DFT results

Task: estimate the r2SCAN+rVV10 result for InY3S6 (space group Cmc21).
Answer: volume 23.4 Å³/atom

Task: estimate the r2SCAN result for BaRu2B2 (space group I4/mmm).
Answer: volume 18.1 Å³/atom

Q: What does r2SCAN give for InKSe2 (space group I-42d)?
A: The volume is 32.8 Å³/atom.
When InKSe2 (C2/c) is measured, the volume is 31.17 Å³/atom (diffraction).

Task: estimate the r2SCAN result for CdIn4As4Se (space group R3m).
Answer: volume 28.6 Å³/atom

Task: estimate the r2SCAN result for Cu2NdSi2 (space group I4/mmm).
Answer: volume 16.4 Å³/atom

Q: What does r2SCAN give for PdNi3Si4 (space group P21/m)?
A: The volume is 12.6 Å³/atom.

Q: What does r2SCAN give for Sr4Ba3O7 (space group R-3m)?
A: The volume is 18.9 Å³/atom.

Task: estimate the HSEsol result for Cu8In4Al4Te15I (space group P1).
Answer: volume 28.5 Å³/atom

Q: What does HSE06 give for Ti3Na2O7 (space group P21/m)?
A: The volume is 12.0 Å³/atom.
In experiments on Ti3Na2O7 (P21/m), the volume is 12.16 Å³/atom (diffraction).

Q: What does r2SCAN give for Gd3B2O9H3 (space group Cc)?
A: The volume is 9.9 Å³/atom.

Task: estimate the r2SCAN+rVV10 result for VSb7As24Te48 (space group Cm).
Answer: volume 31.0 Å³/atom

Q: What does r2SCAN give for ZnNdCsTe3 (space group Cmcm)?
A: The volume is 38.6 Å³/atom.
Experiment gives ZnNdCsTe3 (Cmcm) a volume of 36.83 Å³/atom (153 K, diffraction).

Q: What does r2SCAN+U give for NaCr3O8 (space group C2/m)?
A: The volume is 13.1 Å³/atom.

Task: estimate the r2SCAN result for MoAg2O4 (space group P-1).
Answer: volume 14.2 Å³/atom
Experiment gives MoAg2O4 (Fd-3m) a volume of 14.45 Å³/atom (298 K, diffraction).

Task: estimate the r2SCAN result for InPd2Hf2 (space group P4/mbm).
Answer: volume 18.9 Å³/atom

Q: What does HSE06 give for YBiO3 (space group R3c)?
A: The volume is 16.4 Å³/atom.

Task: estimate the r2SCAN result for D022-Ga3Ti (space group I4/mmm).
Answer: volume 15.4 Å³/atom
Experimentally, it has a volume of 15.75 Å³/atom (diffraction).

Q: What does vdW-DF3-opt2 give for RhCsP (space group P4/nmm)?
A: The volume is 30.4 Å³/atom.

Task: estimate the r2SCAN result for Sn4CoMn (space group I422).
Answer: volume 19.4 Å³/atom

Q: What does r2SCAN+rVV10 give for RhSbTe (space group P213)?
A: The volume is 22.1 Å³/atom.

Q: What does r2SCAN+U give for VTiO3 (space group R-3)?
A: The volume is 10.5 Å³/atom.

Q: What does r2SCAN give for Pd5AgTe8 (space group F-43m)?
A: The volume is 26.1 Å³/atom.

Q: What does r2SCAN give for Al4Tc (space group Cm)?
A: The volume is 15.1 Å³/atom.

Task: estimate the r2SCAN+rVV10 result for Bi16Al31CoSb16 (space group C2).
Answer: volume 30.3 Å³/atom

Q: What does r2SCAN give for CoHf2P (space group P21/m)?
A: The volume is 16.0 Å³/atom.

Q: What does r2SCAN+rVV10 give for W17ZrSe36 (space group P-6m2)?
A: The volume is 20.8 Å³/atom.

Task: estimate the r2SCAN result for PdGe15Te8Se8 (space group P1).
Answer: volume 25.4 Å³/atom

Q: What does HSE06 give for Ag2O3 (space group Fdd2)?
A: The volume is 12.7 Å³/atom.
As measured, it has a volume of 12.36 Å³/atom (diffraction).

Task: estimate the r2SCAN result for Ga6Ba5O14 (space group Cmc21).
Answer: volume 16.2 Å³/atom

Task: estimate the r2SCAN result for ThRuAsN (space group P4/nmm).
Answer: volume 18.0 Å³/atom

Q: What does HSE06 give for Ga2Zn2O5 (space group R3m)?
A: The volume is 10.9 Å³/atom.

Task: estimate the r2SCAN result for Al2GeSe (space group I-42d).
Answer: volume 23.6 Å³/atom